PBE+SOC run on MoReS4, sheet, +1% in-plane uniaxial strain perpendicular to the shortest lattice vector finished: computed band gap = 0.0 eV
LDA run on TiPtS4 [No. 10] finished: computed band gap = 0.0 eV
PBEsol run on Mg2CdZnO4 [No. 166] finished: computed band gap = 1.8 eV
HSE06 run on germanium diselenide, sheet, in-plane εxx = εyy = +1.6% finished: computed band gap = 0.7 eV
HSE06@PBE run on InAl7N8 [Cmmm] finished: computed band gap = 5.1 eV
PBE run on HfZrTi2O8 [No. 21], (001)-plane biaxial strain: -0.75% finished: computed band gap = 2.2 eV
TPSS run on Ru3Co2NiAl6 [No. 65], keeping the Ru3NiPt2Al6 lattice finished: computed band gap = 0.0 eV
HSE06@PBE run on SnGeSe2 [Pmc21], +0.75% biaxial strain in the (001) plane finished: computed band gap = 1.1 eV
LDA run on Hf2V2S3Se5, sheet finished: computed band gap = 0.0 eV
HSE03 run on InAlP2 [R3m], -1.2% uniaxial strain along [11-20] finished: computed band gap = 1.7 eV [expt.: Al0.5In0.5P (alloy, F-43m): smallest direct gap 2.69 eV (film, 5 K)]
PBEsol run on wurtzite cadmium sulphide finished: computed band gap = 1.0 eV [expt.: band gap 2.42 eV (wurtzite, at Γ)]
HSE06 run on zinc-blende SiGe finished: computed band gap = 1.1 eV [expt.: Si0.5Ge0.5 (alloy, amorphous): optical gap 1.45 eV (film, hydrogenated a-Si,Ge:H, about 50 at.% Ge, glow discharge, Tauc plot)]
PBEsol run on BiNi [No. 194], keeping the BiPd lattice finished: computed band gap = 0.0 eV [expt.: unstrained BiNi (B8_1, P63/mmc): band gap 0 eV (a metal, no gap)]
HSEsol run on TiSiC2 [No. 8], (001)-plane biaxial strain: -0.8% finished: computed band gap = 1.7 eV
HSEsol run on Sn2ZrTiS8, sheet finished: computed band gap = 0.9 eV
GW (G0W0@PBE) run on perovskite AgMgF3 finished: computed band gap = 5.0 eV